[r2SCAN] Mg₂HfB₄(0001) surface (space group R3̄m): work function = 4.27 eV
[r²SCAN+rVV10] LuRu2Si2 (space group I4/mmm), (001) surface, another cut: surface energy = 1.97 J/m²
[r²SCAN+rVV10] Tl₂Zn₃Se₂S₂ (space group P4̄m2): density = 6.55 g/cm³, energy above competing phases = 42 meV/atom, cohesive energy = 3.08 eV/atom
[r²SCAN+rVV10] ScOF(101̄1) surface (space group R3̄m): surface energy = 0.93 J/m²
[our DFT code (PBEsol)] Si: silicon with 1 B and 1 Sb added, and 4 Si removed, structure 533a60: energy from the start = -1.36 eV
[GW (G₀W₀@r²SCAN)] BaCuScTe₃ (space group Cmcm), start: r²SCAN: computed band gap = 1.04 eV
[rev-vdW-DF2] Ac₂BiI₂ (space group P3̄m1): density = 7.03 g/cm³, energy above competing phases = 10 meV/atom, states at Fermi level = 0.37 per eV per atom
[PBE] Sr₂Ir (space group I4/mcm): density = 6.70 g/cm³, energy above competing phases = 106 meV/atom, cohesive energy = 3.61 eV/atom, states at Fermi level = 0.53 per eV per atom
[r2SCAN] MgAu2Ga (space group P63/mmc): density = 11.20 g/cm³, energy above competing phases = -23 meV/atom, cohesive energy = 3.29 eV/atom, states at Fermi level = 0.21 per eV per atom
[HSE06+D3] InGaS₃ (space group Cmc2₁): net magnetic moment = 0.00 μB per atom
[VASP (PBEsol with hybrid band edges)] SnS doped to 10^20.35 cm⁻³ with sodium and grown at 700 °C with the anion chemical potential a fraction 1 of the way from the anion-poor to the anion-rich limit: log10 of the holes per cm³ = 20.36, acceptor level = 0.00140 eV, log10 of the compensating charge per cm³ = 16.51, supersaturation = -0.110 eV
[r2SCAN] Ba₄Pt₃Au (space group P3̄m1): density = 8.81 g/cm³, energy above competing phases = 11 meV/atom, cohesive energy = 4.42 eV/atom, states at Fermi level = 0.45 per eV per atom
[PBE] RbZrRh₅As₂ (space group P4/mmm): computed band gap = 0.00 eV
[PBE] H2N–Si–CH2–Si–SH dimers: strain and crowding energy = 0.72 eV per dimer
[VASP and PySCF (embedded CASSCF)] K2LiScF6:Cr³⁺ at 2 GPa: ²E level = 2.441 eV, ⁴T2 absorption = 1.840 eV, Stokes shift of ⁴T2 = 0.328 eV, emission energy = 1.512 eV
[r2SCAN] ZrIr₂ (space group I4̄2d), NSP calculation: volume = 16.7 Å³ per atom [measured: ZrIr2 (Fd-3m): volume 16.61 Å³/atom (diffraction)]
[VASP (r²SCAN)] Si with 2×10¹⁴ cm⁻³ B at +0.45% strain (remark: the next with an even envelope): splitting to the next level = 25.8 meV
[VASP (PBEsol)] SnSe doped to 10^18.8 cm⁻³ with sodium and grown at 300 °C with the anion chemical potential a fraction 1 of the way from the anion-poor to the anion-rich limit: log10 of the holes per cm³ = 19.54, supersaturation = -0.319 eV
[r²SCAN+rVV10] LiBa₂I₅ (space group I4/mcm): net magnetic moment = 0.00 μB per atom
[r2SCAN] NdMg₂Ni (space group Cmcm): formation energy = -0.20 eV per atom
[HSE06 with PBE spin-orbit shift and PBE potential alignment] anion-first CdS/GaAs interface with GaAs under +2.5% strain (remark: positive if it keeps its carrier in the second material): valence band offset = 1.08 eV, conduction band offset = 0.158 eV
[PBE] H in Sc-doped Al (2500 ppm Sc, 150 °C): migration barrier = 0.152 eV, trap's binding energy = 0.223 eV
[HSE06] Sc₄O₄SeS (space group Pmmn): computed least direct gap = 3.27 eV
[r2SCAN] BaLaNi₂C₄(1 0 1) surface (space group Amm2), NSP calculation: surface energy = 0.97 J/m²
[r2SCAN] LaMgSn (space group Pnma): net magnetic moment = 0.26 μB per atom
[r²SCAN+rVV10] HAsO₂ (space group Iba2): hole self-trapping energy = 0.27 eV, depth of the self-trapped hole's level = 1.53 eV
[HSE (33% exact exchange) defect calculations] GaP, doped with 10^18.5 cm⁻³ Zn, grown at 900 °C with anion share 0.5: acceptor level = 0.0474 eV
[rev-vdW-DF2] SrSI (space group P21/c): density = 4.46 g/cm³, energy above competing phases = 0 meV/atom
[r2SCAN] YbCuSb (space group P6₃/mmc): net magnetic moment = 0.00 μB per atom
[r2SCAN] RuRhGeAs3 (space group Pm): volume = 16.9 Å³ per atom
[HSE06] glaserite-type Rb₃YV₂O₈: computed band gap = 4.98 eV
[r2SCAN] Ti₄AlGe₇ (space group I4̄m2): formation energy = -0.45 eV per atom